Simulation summary

Crystal & Symmetry & Theory & V/N [Å³/atom] & experimental value \\
\hline
zirconium(III) fluoride & P6₃/mcm, no. 193 & rev-vdW-DF2 & 15.3 & - \\
Ni₆SiSb & P4/mmm, no. 123 & r2SCAN meta-GGA & 11.5 & - \\
sodium trichloride & R-3m, no. 166 & r²SCAN+rVV10 & 27.7 & - \\
Li2NbN2 & P-3m1 & r2SCAN meta-GGA & 9.3 & - \\
Li₇Na₁₃As & P4/mmm, no. 123 & r2SCAN meta-GGA & 30.0 & - \\
PtBiTe & P3m1, no. 156 & r²SCAN+rVV10 & 25.8 & - \\
AlNb₁₂Ge₂Te & Fm-3, no. 202 & GGA-PBEsol & 17.0 & - \\
ZnRh₃ & I4/mmm, no. 139 & r2SCAN meta-GGA & 13.6 & - \\
Ir₂RuLuB₄ & P2₁/m, no. 11 & GGA-PBEsol & 10.8 & - \\
Mg₂TeI₂ & R-3m, no. 166 & HSE06+D3 & 29.1 & - \\
Sn₂Cs₂O₃ & P2₁, no. 4 & r2SCAN meta-GGA & 26.4 & Sn2Cs2O3 (Pnma): volume = 26.63 Å³/atom (diffraction) \\
B2 IrY & - & r2SCAN meta-GGA & 19.9 & volume = 19.65 Å³/atom (diffraction) \\
Si₂B₃ON₅ & Cm, no. 8 & r2SCAN meta-GGA & 11.8 & - \\
In₂BiSe₃I & R3m, no. 160 & r²SCAN+rVV10 & 31.6 & - \\
Y₂Sr₂P₃H & R-3m, no. 166 & HSE06 hybrid DFT & 24.3 & - \\
AgCsICl & Cmc2₁, no. 36 & r²SCAN+rVV10 & 34.4 & - \\
La5AcIn2 & P4/mmm & GGA-PBEsol & 31.5 & - \\
RhCoLi₂O₄ & Pmc2₁, no. 26 & r²SCAN+U & 9.4 & - \\
boron iodide & P6₃/m, no. 176 & r²SCAN+rVV10 & 38.0 & volume = 38.96 Å³/atom (diffraction) \\
In₂Na₄O & Cmmm, no. 65 & r2SCAN meta-GGA & 23.9 & - \\
BiRhLi & F-43m, no. 216 & r2SCAN meta-GGA & 20.1 & - \\
TcZrP & P-62m, no. 189 & r2SCAN meta-GGA & 15.4 & - \\
ordered InI₀.₅Br₀.₅ & C2/m, no. 12 & r2SCAN meta-GGA & 35.3 & - \\
HoI₃O₉ & R-3, no. 148 & r²SCAN+D4 & 15.7 & - \\
Rh₂TiAs & Fm-3m, no. 225 & GGA-PBEsol & 14.3 & - \\
LaGaN2 & I-42d & HSE06 hybrid DFT & 14.5 & - \\
ordered HfSe₀.₄S₂.₆ & P2₁/m, no. 11 & HSE06+D3 & 19.9 & - \\
yttrium monoantimonide & P6₃/mmc, no. 194 & r2SCAN meta-GGA & 30.4 & YSb (Fm-3m): volume = 29.28 Å³/atom (diffraction) \\
HfZrO4 & I-4m2 & r2SCAN meta-GGA & 14.2 & - \\
AlICl₄ & C2/c, no. 15 & r2SCAN meta-GGA & 29.4 & - \\
AlZn₂Ni₂ & I4/mmm, no. 139 & BEEF-vdW & 12.8 & - \\
Cd₂BaLi₃P₃ & P6₃/mmc, no. 194 & r²SCAN+rVV10 & 19.9 & - \\